Calculations on In5Ga2SbAs6 [R3m, No. 160] with PBE+D3(BJ) yield an atomic volume of 28.1 Å^3/atom.

Calculations on Si-XII ((0001) biaxial strain, ε = -1%) with spline MEAM (force field) (remark: doubtful: this method may have relaxed the cell to another structure than the given one) yield an atomic volume of 16.8 Å^3/atom. When unstrained Si (Fd-3m) is measured, the volume is 20.02 Å³/atom (diffraction).

Calculations on a sheet of W2S3Se (-2% biaxial strain in its plane) with PBE (remark: doubtful) yield an ionisation energy of 5.67 eV.

Calculations on BaSrRu2O6 [Imm2] with PBEsol yield a net magnetization of 0.33 μB/atom.

Calculations on Pt4GeSi3 [Pm] (-3.6% biaxial strain in the (100) plane) with SevenNet-l3i5 (machine-learned potential) yield an E_strained − E_unstrained of 16.57 meV atom⁻¹ and an avg. in-plane stress (+ = tension) of -3.921 GPa.

With revTPSS, we obtain for CdZn3SSe3 [R3m] (remark: doubtful: it includes the strain energy of another functional's geometry) a ΔH_f of -0.61 eV/atom.

Calculations on YIn5N6 [P2/m, No. 10] with PET-OMAD-S (machine-learned potential) yield a compression modulus of 161 GPa.

With vdW-DF-cx, we obtain for P-AuBr (ε_[100] = -1.5%, uniaxial) an E_strained − E_unstrained of 0.076 meV atom⁻¹ and a tension-positive uniaxial stress of -0.065 GPa.